First-principles data

Crystal; Space group; Case; Method; Remark; Volume [Å³ per atom]; lab value
vanadium monoselenide; Cmcm; -; PBEsol; -; 16.7; VSe (P63/mmc): volume = 16.59 Å³/atom (diffraction)
ordered WVS2.5Te1.5; Cm; -; PBE+D3(BJ); -; 19.3; -
Co2 Ni1 Si6; P-3m1; at 12 GPa; SevenNet-0 (machine-learned potential); -; 12.2; -
wurtzite aluminum arsenide; P63mc; -2.4% uniaxial deformation along [11-20]; GFN1-xTB (tight binding); -; 21.5; unstrained AlAs (F-43m): volume = 22.67 Å³/atom (diffraction)
Ag2In; P63/mmc; -; PBE; -; 19.7; -
open-framework silicon (Si24); -; -; GFN1-xTB (tight binding); -; 23.7; Si (Fd-3m): volume = 20.02 Å³/atom (298 K, diffraction)
As1 In3 P1 Sb1; Imm2; -; PBE; -; 30.7; -
Al2 B1 N3; P3m1; at 6 GPa; PBEsol; -; 8.8; -
Hf2ZrTiSi4; Pm; -; PBE; -; 16.8; -
δ′-Ti2N; I41/amd; -; PBE; -; 12.7; volume = 12.58 Å³/atom (diffraction)
Ag1 Au3 In1; P3m1; +2% biaxial strain parallel to (0001); PET-OMat-S (machine-learned potential); -; 21.5; -
B5 Ga1 N3 P3; P-6m2; at 1 GPa; GFN1-xTB (tight binding); doubtful: it relaxed to a cell whose proportions differ from the given one's by over 8%; 12.2; -
protoenstatite (magnesium metasilicate); -; +1.2% biaxial strain parallel to (001); PET-OMAD-S+D3(BJ) (machine-learned potential); -; 10.8; unstrained MgSiO3 (Pbcn): volume = 11.19 Å³/atom (diffraction)
Co3 Ni1 Si4; R3; +3% biaxial strain parallel to (0001); PET-OMat-S (machine-learned potential); -; 11.4; -
orthorhombic nickel monosilicide; Pnma; at 2.5 GPa; PET-MAD-S 1.6 (machine-learned potential); -; 11.8; NiSi (Pnma) at ambient pressure: volume = 12.09 Å³/atom (diffraction)
C1 Cd8 Co4; Fd-3m; -; PBE; -; 16.9; -
Ce1 Cu1 O4 Sr1; I4mm; at 10 GPa; SevenNet-0 (machine-learned potential); -; 12.3; -
Cu3 Ni2; R-3m; +1% uniaxial deformation along [0001]; MACE-MPA-0 (machine-learned potential); -; 11.5; -
hafnium oxide; Pca21; +1.6% uniaxial deformation along [010]; PET-MAD-S 1.6+D3(BJ) (machine-learned potential); -; 11.1; unstrained HfO2 (P21/c): volume = 11.53 Å³/atom (diffraction)
ordered In0.5Ga0.5P0.5Sb0.5; Pm; -1.5% biaxial strain parallel to (001); SevenNet-0 (machine-learned potential); -; 27.7; -
ordered Rb0.5Li0.5F; C2/c; +1.6% uniaxial deformation along [100]; MACE-MPA-0 (machine-learned potential); -; 17.1; unstrained Rb0.5Li0.5F (C2/c): volume = 15.92 Å³/atom (diffraction)
zinc-blende aluminum phosphide; -; -; PET-MAD-S 1.6+D3(BJ) (machine-learned potential); -; 20.2; -
Al2 B3 Sb5; I-4m2; +1% biaxial strain parallel to (001); PBE; -; 23.1; -
ordered CsPbCl1.5I0.5Br; Pmm2; +1% biaxial strain parallel to (001); PET-MAD-S 1.6 (machine-learned potential); -; 41.3; -